compound & space group & method & remark & result & expt. \\
\hline
LiRu$_{2}$B$_{2}$ & P4/mbm & r²SCAN & - & net magnetization 0.00 μ_B/atom & - \\
CuCd$_{2}$GaSe$_{4}$ & I$\bar{4}$2m & HSE06 with spin-orbit coupling where it matters, at 300 K & - & HSE06 density-of-states hole mass m$_{dh}$ 1.23 mₑ & - \\
Al$_{28}$BC$_{21}$ & R3 & r²SCAN & - & theoretical density 3.01 g/cm³; E$_{coh}$ 5.48 eV/atom; DOS(E$_{F}$) 0.093 per eV per atom & - \\
epsilon-cobalt monosilicide & - & RPBE & −0.47 eV on another face & ΔE_O (RPBE) -0.04 eV & - \\
Al$_{31}$TaO$_{48}$ & R3 & r²SCAN & - & theoretical density 4.29 g/cm³; energy relative to competing phases 50 meV atom⁻¹; E$_{coh}$ 6.43 eV/atom & - \\
HfS3 & P21/m & DD-RSH-CAM with spin-orbit coupling & - & calculated difference between the lowest direct and fundamental band gaps (E$_{dir}$ − E$_{g}$) in DD-RSH-CAM 0.04 eV & - \\
LaHfPd6 & P4/mmm & r²SCAN & - & volume per atom 17.1 Å³/atom & - \\
ordered IrSn$_{0.0625}$Si$_{0.9375}$ & Cm & r²SCAN & - & volume per atom 14.4 Å³/atom & - \\
MnSn8Ge7F48 & Fmmm & r2SCAN0 & - & theoretical density 3.55 g/cm³; energy relative to competing phases 94 meV atom⁻¹ & - \\
C40 TaSi2 & P6222 & r²SCAN & - & theoretical density 9.11 g/cm³; E$_{coh}$ 6.22 eV/atom; DOS(E$_{F}$) 0.313 per eV per atom & density = 9.14 g/cm³ (given as specific gravity) \\
Ag$_{3}$Cu$_{3}$P$_{2}$S$_{8}$ & P1 & r²SCAN & - & volume per atom 19.2 Å³/atom & - \\
Sr$_{2}$Zn$_{3}$As$_{2}$O$_{2}$ & I4/mmm & r²SCAN & - & shear modulus G 47 GPa; Young's modulus E 116 GPa & - \\
AlB2-type chromium diboride & - & r²SCAN & - & bulk elastic modulus 227 GPa & bulk modulus = 240.2 GPa (single crystal, 300 K, rectangular parallelepiped resonance) \\
(102) ScSnO surface & P4/nmm & PBEsol & - & work function φ 4.01 eV & - \\
Pt$_{3}$Ru(SO$_{4}$)$_{4}$ & P$\bar{1}$ & r²SCAN & - & calculated E$_{gap}$ 1.31 eV & - \\
Ca$_{7}$Ce$_{8}$CrRe$_{8}$H$_{48}$ & F$\bar{4}$3m & r²SCAN & - & formation energy from the elements -0.56 eV/atom & - \\